DFT results

[RS-DDH] BFCl2 (space group Cmcm, no. 63), at 3 GPa: calculated bandgap = 8.59 eV
[HISS] Mg2OS (space group I-42d): calculated bandgap = 4.39 eV
[r²SCAN+D3(BJ)-ATM] Al4N3P (space group Cm, no. 8): calculated bandgap = 0.79 eV
[HSE06+D3(BJ)] AsP (space group P-3m1, no. 164), at 4 GPa: calculated bandgap = 0.00 eV [measured: P0.5As0.5 (alloy, Cmce) at ambient pressure: band gap 0.26 eV (absorption edge from polarised infrared reflection)]
[r2SCAN meta-GGA] NiCN2 (space group R-3m, no. 166): calculated bandgap = 1.49 eV
[HSE06 hybrid DFT] InSc2Hf (space group P4/mmm): calculated bandgap = 0.00 eV
[r2SCAN meta-GGA] double perovskite Ca3WO6, +1.5% shear deformation between [100] and [010]: calculated bandgap = 3.63 eV [measured: unstrained Ca3WO6 (P21/c): band gap 3.6 eV (powder, diffuse reflectance)]
[HSE06 hybrid DFT] VAu7 (space group Fm-3m, no. 225), constrained to the VRh7 lattice: calculated bandgap = 0.00 eV